Computed values

crystal  symmetry  system  theory  volume [Å³ per atom]  expt.
Hf3Zr4In  Pmm2  -  MACE-MPA-0 (machine-learned potential)  23  -
Hf2NbO8V  Cmm2  -1% uniaxial strain along [100]  PET-OMat-S (machine-learned potential)  12  -
Cr3Co3Ir2  P-6m2  -  r2SCAN+rVV10  11  -
1T-Se2Sn  -  +1% biaxial strain in the (0001) plane  LDA+SOC  25  unstrained Se2Sn (P-3m1): volume 25.74 Å³/atom (diffraction)
BiNa6O8Sb  P2  -3% biaxial strain in the (100) plane  PBEsol  12  -
NaLiAs2Se4  Cm  +2% uniaxial strain along [010]  PBEsol  23  -
SSe3Sn4  Pm  -1% uniaxial strain along [001]  rev-vdW-DF2  27  -
L12 Co3Ti  -  -  PBEsol  11  volume 11.38 Å³/atom (diffraction)
Ni5Pd3Si8  Pm  +3% biaxial strain in the (010) plane  PBE  13  -
NaIn3  Pm-3m  -  AM05  25  -
Al3NO3  R-3m  -1% uniaxial strain along [0001]  PET-OMat-S+D3(BJ) (machine-learned potential)  9  -
Ag3Cu2NiSn2  Pmm2  -1% biaxial strain in the (010) plane  LDA  15  -
IrMoO9W  P4mm  -  rSCAN  13  -
OPb2Se  P-4m2  -  LDA  23  -
vacancy-ordered double perovskite Cs2I6Sn  -  +1% biaxial strain in the (110) plane  r2SCAN+D3(BJ)-ATM  45  unstrained Cs2I6Sn (Fm-3m): volume 43.67 Å³/atom (293 K, diffraction)
Pd3Ru  Pm-3m  -  PBE  15  -
CoFeNi2  P4mm  +1% uniaxial strain along [001]  MACE-MPA-0 (machine-learned potential)  11  -
CoCu  R-3m  at 10 GPa  EAM (force field)  11  -
MoN7Nb6  R-3m  -  PET-OMat-S (machine-learned potential)  11  -
CaO6Sn2Sr  P4/mmm  -  LDA  13  -
C54-Si2Ti  -  +1.2% uniaxial strain along [100]  LDA  14  unstrained Si2Ti (Fddd): volume 14.14 Å³/atom (diffraction)
Cd6S3SeTe2  Pmm2  -  LDA  28  -
HfN2V  P-6m2  +1.2% biaxial strain in the (0001) plane  r²SCAN  10  -
Hg2O7Ta2  Fd-3m  -  PW91+U  14  -
BaPb2Sb2  Cmc21  -  PET-OMat-S (machine-learned potential)  37  -
Se8W3Zr  Pmm2  -  PBE+D3(BJ)  21  -
CoCu2Ni  P3m1  -1% biaxial strain in the (0001) plane  PET-OMat-S (machine-learned potential)  11  -
CuF5KNi  Imma  -  PBE+U  15  -
KO6ScSn2  P4/mmm  -  PBEsol  13  -
Ba2SrZr2SnO9  P3m1  at 8 GPa  rigid-ion Morse (force field)  14  -
AgAlCoPt  F-43m  -  AM05  14  -
Br3CsHg  Pm-3m  -  PET-OMat-S (machine-learned potential)  37  volume 38.42 Å³/atom (diffraction)